First-principles data

Task: estimate the r²SCAN result for L21 NbRu2Al.
Answer: computed VBM–CBM gap 0.00 eV

Q: What does evGW0@r²SCAN give for C2Cl4N3P (Cmcm) (at 1.5 GPa)?
A: The computed direct band gap is 6.378 eV.

Q: What does BEEF-vdW give for Sn2P3O10 (Cm) (remark: doubtful: it includes the strain energy of another functional's geometry)?
A: The enthalpy of formation is -1.91 eV atom⁻¹.

Q: What does r²SCAN give for AuAl8 (I4/mmm)?
A: The computed VBM–CBM gap is 0.00 eV.

Task: estimate the PBEsol result for Pb4As2O (I4mm) (with the lattice vectors of Ba4As2O).
Answer: computed VBM–CBM gap 0.21 eV

Task: estimate the r²SCAN result for MoNi9As2 (P4/mmm) (under biaxial strain of +2.4% in the (110) plane).
Answer: volume per atom 11.7 Å3/atom

Q: What does optPBE-vdW give for FeCoNi14 (Amm2)?
A: The magnetic moment is 0.77 μ_B/atom.

Task: estimate the PBEsol result for CrWCo10 (Cm) (remark: doubtful).
Answer: computed VBM–CBM gap 0.00 eV

Task: estimate the WC result for LaZr2Sn (Cmcm).
Answer: DOS near EF (about ±0.2 eV) 1.165 states/eV per atom

Q: What does r²SCAN give for MgCdHg4P4 (C2/m)?
A: The volume per atom is 22.1 Å3/atom.

Task: estimate the r²SCAN result for Ge4SSe2Te (I-42m).
Answer: ρ 4.535 g/cc, mean NN distance 2.617 angstrom, lattice constant a 5.465 angstrom, unit-cell parameter c 14.91 angstrom and mean Ge-site bond distance (CN = 4) 2.693 angstrom

Task: estimate the r²SCAN result for NbSn2S6 (C2/m).
Answer: DOS near EF (about ±0.2 eV) 0.209 states/eV per atom

Q: What does HSE06 give for KYIn2Cl6 (R3) (R3 order with 40% unlike pairs) (remark: doubtful: it relaxed to a cell whose proportions differ from the given one's by over 8%)?
A: The volume per atom is 34.6 Å3/atom.

Task: estimate the HSE06@PBE result for Hf2MoWO10 (Pm) (under biaxial strain of +1% in the (001) plane).
Answer: computed direct band gap 2.822 eV

Task: estimate the optB88-vdW+SOC result for UCoGa (P-62m) (under biaxial strain of +0.8% in the (0001) plane).
Answer: computed VBM–CBM gap 0.00 eV
In experiments on unstrained UCoGa (ZrNiAl type, P-62m), the band gap is 0 eV (a metal, no gap).

Q: What does r²SCAN give for SrCaHf2O6 (I-42m)?
A: The hole effective mass mh* harmonically averaged over directions is 1.095 m₀.

Q: What does PBEsol give for wurtzite CdS (P63mc)?
A: The elastic constant C33 is 96.37 GPa, the elastic constant C44 is 15.18 GPa, the Poisson's ratio (Hill) is 0.371, the longitudinal sound velocity vl (polycrystalline) is 4.191 km/s, the aggregate shear-wave velocity VS is 1.895 km/s and the Debye characteristic temperature from elastic data is 218.7 K.
As measured, CdS (P63mc) has a C33 of 93.97 GPa (quoted from Bolef et al.), a C44 of 14.9 GPa (hexagonal, single crystal, constant electric field), a Poisson's ratio of 0.38 (hexagonal, 293 K, polycrystal average from single-crystal data), a longitudinal speed of sound of 4.25 km/s (single crystal, low temperature, resonant Brillouin scattering), a transverse speed of sound of 1.8 km/s (300 K) and a Debye temperature of 215 K (wurtzite, calorimetric, low-temperature limit).

Q: What does PET-OMat-S (machine-learned potential) give for half-Heusler TiCoAs?
A: The lowest optical phonon frequency at Γ (imaginary shown as negative) is 243.0 cm-1.

Task: estimate the SevenNet-l3i5 (machine-learned potential) result for YAlCO (R-3m) ([11-20] axis strained uniaxially by -2.4%).
Answer: volume per atom 13.4 Å3/atom

Q: What does MACE-MPA-0 (machine-learned potential) give for K5AuAs2 (R-3m)?
A: The volume per atom is 32.3 Å3/atom.
In experiments on K5AuAs2 (P63/mmc), the volume is 34.15 Å³/atom (diffraction).

Q: What does LDA give for V7Mn (I4/mmm)?
A: The DOS near EF (about ±0.2 eV) is 1.403 states/eV per atom.

Task: estimate the PBEsol result for Cr3W6Ta2 (C2/m).
Answer: DOS near EF (about ±0.4 eV) 0.606 states/eV per atom, isotropic shear modulus μ (Hill approximation) 120.5 GPa, E_VRH 316.1 GPa, Poisson's ratio (Hill) 0.312, longitudinal sound velocity vl (polycrystalline) 5.182 km/s and aggregate shear-wave velocity VS 2.711 km/s

Task: estimate the MS-PBEl result for HfTiS3Se (Cm).
Answer: hole effective mass mh* harmonically averaged over directions 0.259 m₀

Q: What does WC give for BaPdZn3 (Pm-3m) (at 6 GPa)?
A: The DOS near EF (about ±0.2 eV) is 0.524 states/eV per atom.